compound; space group; system; theory; remark; result; experiment
ScMn₂BiO₆; R3; under biaxial strain of -0.8% in the (0001) plane; MACE-MPA-0 (machine-learned potential); -; volume 12.2 Å³/atom; -
WTaN₂; P3m1; under biaxial strain of -1.6% in the (0001) plane; PBE; -; volume 12.3 Å³/atom; -
PbSnGe₂; R3m; ε = +1% along [0001], all other strain components zero; revPBE; -; theoretical band gap 0.00 eV; -
D03 SnNi₃; -; -; PBEsol; -; "density of states within about 0.2 eV of the Fermi level 0.679 states/eV per atom; mean Fermi velocity 4.815 10⁵ m/s"; -
BaCa2F6; P-3m1; +1.6% biaxial strain in the (0001) plane; PET-OMAD-S+D3(BJ) (machine-learned potential); -; volume 15.2 Å³/atom; -
TiO₂; Fd3̄m; under biaxial strain of -2.25% in the (110) plane; GFN1-xTB (tight binding); -; volume 20.8 Å³/atom; unstrained TiO2 (P42/mnm): volume = 10.41 Å³/atom (diffraction)
OsCaO₂S; P4/mmm; -; PBE; -; density of states within about 0.2 eV of the Fermi level 0.420 states/eV per atom; -
Si₄CGe₃; Pm; uniaxial strain ε = +3.6% along [001]; HSE06; doubtful: the step to a band edge, which was taken from another method's bands, may not hold here; theoretical band gap 0.00 eV; -
8H-ZnS; P63mc; +1.5% uniaxial strain along [0001]; r2SCAN; -; static dielectric constant 8.6; unstrained ZnS (F-43m): static permittivity = 8.32 (experimental value quoted from earlier work)
Cd₆SSe₂Te₃; C2; -; PBE; -; formation energy -0.37 eV/atom; -
ZnMnMgN₃; Cc; ferromagnetic; r2SCAN; -; largest spin moment on one atom 1.957 μB; -
TiZrBa₂O₆; P4/mmm; -; PBE; -; "lattice constant a 5.830 Å; lattice constant c 4.160 Å; density 5.986 g/cm³; mean distance to the nearest neighbour 2.206 Å; shortest distance from Ti to another atom 1.998 Å"; -
TiBa₂O₄; I4/mmm; -; PBE; -; theoretical smallest direct gap 2.032 eV; -
AuCu3-type In₃Y; -; -; r2SCAN; -; volume 24.6 Å³/atom; volume = 24.33 Å³/atom (diffraction)
CsK2CrO3; Cmcm; -; r2SCAN; -; net magnetic moment 0.00 μB/atom; -
ScCuO₂; P4/mmm; -; LDA; doubtful: it includes the strain energy of another functional's geometry; formation energy -2.12 eV/atom; -